{"compound": "ordered Hf1.5Zr1.5N2O3", "space_group": "Cm", "system": "+1% [010] uniaxial strain", "method": "PBE", "total energy per atom referenced to zero strain [meV per atom]": 0.921, "axial stress under uniaxial loading (tensile positive) [GPa]": 2.185}
{"compound": "PtS2 (platinum sulfide)", "space_group": "P-3m1", "system": "(0001) plane strained biaxially by +1.6%, remaining dimensions unchanged", "method": "PBE+D3(BJ)", "theoretical band gap [eV]": 0.00, "experiment": "unstrained PtS2 (P-3m1): band gap = 0.95 eV (layer-type structure)"}
{"compound": "PbGe3S4", "space_group": "Pm", "method": "GW (G0W0 from PBEsol)", "theoretical lowest direct bandgap [eV]": 1.621}
{"compound": "CdZn2SSe2", "space_group": "Cm", "system": "+1% strain along [100], no Poisson relaxation", "method": "PBE", "total energy per atom referenced to zero strain [meV per atom]": 0.645, "axial stress under uniaxial loading (tensile positive) [GPa]": 0.990}
{"compound": "Ti4C3N", "space_group": "R-3m", "system": "(0001) biaxial strain, ε = -1.5%", "method": "PBE", "cell length a [Å]": 3.006, "c [Å]": 30.09, "theoretical density [g/cm3]": 5.111, "⟨d_NN⟩ [Å]": 2.125, "d_min(N–first shell) [Å]": 2.154, "maximum distance from N to its first-shell neighbors [Å]": 2.154}
{"compound": "LiAuS (lithium gold sulfide)", "space_group": "Fddd", "system": "(100) biaxial strain, ε = +3%", "method": "HSE06@PBE", "theoretical band gap [eV]": 2.11}
{"compound": "CdMn3Te4 (cadmium manganese telluride)", "space_group": "R3m", "system": "(0001) plane strained biaxially by +2.4%, remaining dimensions unchanged", "method": "PBE", "max. atomic spin moment m_s [μ_B]": 4.385, "total energy per atom referenced to zero strain [meV per atom]": 9.910, "mean in-plane stress (negative in compression) [GPa]": 1.936}
{"compound": "tetragonal PbTiO3", "method": "WC", "cell volume per atom [Å^3/atom]": 12.6, "experiment": "volume = 12.67 Å³/atom (158 K, diffraction)"}
{"compound": "Ti3HfCN3", "space_group": "Amm2", "system": "(100) biaxial strain, ε = +2.25%", "method": "PET-OMat-S (machine-learned potential)", "cell volume per atom [Å^3/atom]": 10.7}
{"compound": "ordered Ga0.5Al0.5Sb0.75As0.25", "space_group": "Fmm2", "method": "PET-OMat-S (machine-learned potential)", "remark": "without LO-TO splitting", "highest-frequency Γ mode without LO–TO splitting [cm-1]": 327}
{"compound": "BaAlGe (barium aluminum germanide)", "space_group": "P-6m2", "system": "(0001) biaxial strain, ε = +2.25%", "method": "PBE", "cell length a [Å]": 4.482, "c [Å]": 5.103, "theoretical density [g/cm3]": 4.431, "⟨d_NN⟩ [Å]": 2.937, "d_min(Al–first shell) [Å]": 2.588, "maximum distance from Al to its first-shell neighbors [Å]": 2.588, "experiment": "unstrained BaAlGe (P-6m2): a = 4.351, c = 5.14 Å (experimental lattice constant quoted from Evans et al.)"}
{"compound": "NbAlN2 (niobium aluminum nitride)", "space_group": "P-3m1", "system": "(0001) biaxial strain, ε = -2.4%", "method": "r²SCAN", "DOS near E_F (about ±0.2 eV) [states/eV per atom]": 0.213, "total energy per atom referenced to zero strain [meV per atom]": 24.43, "mean in-plane stress (negative in compression) [GPa]": -17.79}
{"compound": "NiO (nickel oxide)", "space_group": "P42/mmc", "system": "+1% [100] uniaxial strain", "method": "r²SCAN", "lowest Γ-point phonon frequency excluding acoustic modes (imaginary reported as negative) [cm-1]": 223.9}
{"compound": "ferroelectric LiNbO3", "system": "R3c symmetry prior to optimization", "method": "RPBE", "theoretical band gap [eV]": 3.46, "experiment": "optical gap = 3.8 eV (single crystal, approximate, absorption edge at 330 nm)"}
{"compound": "ordered Ge0.5Si0.5O2", "space_group": "P2", "system": "constrained to the SnSiO4 lattice", "method": "r²SCAN", "theoretical band gap [eV]": 4.37}
{"compound": "Ti2TaVSi4 (titanium tantalum vanadium silicide)", "space_group": "Pmm2", "system": "(001) plane strained biaxially by +1.5%, remaining dimensions unchanged", "method": "SevenNet-0 (machine-learned potential)", "remark": "doubtful: it relaxed to a cell whose proportions differ from the given one's by over 8%", "total energy per atom referenced to zero strain [meV per atom]": 9.331, "mean in-plane stress (negative in compression) [GPa]": 6.130}
{"compound": "HfSi2 (hafnium silicide)", "space_group": "P6422", "method": "PBE", "C33 [GPa]": 367.9, "C44 [GPa]": 80.60}
{"compound": "TiCoCu2 intermetallic", "space_group": "Pmmm", "method": "RPBE", "remark": "doubtful: the average over energy may be far from the value at the Fermi level itself, and can even change the other way", "DOS near E_F (about ±0.2 eV) [states/eV per atom]": 0.610}
{"compound": "ordered Ga0.5Al0.5Sb", "space_group": "P3m1", "system": "(11-20) biaxial strain, ε = -1.5%", "method": "LDA", "lowest Γ-point phonon frequency excluding acoustic modes (imaginary reported as negative) [cm-1]": 37.37}
{"compound": "Pt3NiSi4", "space_group": "Cmc21", "system": "-3% biaxial strain in the (001) plane", "method": "PW91", "DOS near E_F (about ±0.4 eV) [states/eV per atom]": 0.267}
{"compound": "rock-salt TiN", "space_group": "Fm-3m", "method": "RPBE", "cell volume per atom [Å^3/atom]": 9.7, "experiment": "volume = 9.49 Å³/atom (diffraction)"}
{"compound": "HfGeTi2O8", "space_group": "Pmm2", "method": "rev-vdW-DF2", "electron effective mass m* [m_0]": 0.54}
{"compound": "Li2FeTe2 (lithium iron telluride)", "space_group": "P-4m2", "system": "ISPIN = 1", "method": "PBE", "DOS near E_F (about ±0.4 eV) [states/eV per atom]": 1.148, "energy relative to the ferromagnetically initialized state [meV per Fe atom]": 912.5}
{"compound": "V3Mn3Sn2 intermetallic", "space_group": "Pm", "system": "at 5 GPa", "method": "MACE-MPA-0 (machine-learned potential)", "cell volume per atom [Å^3/atom]": 14.2}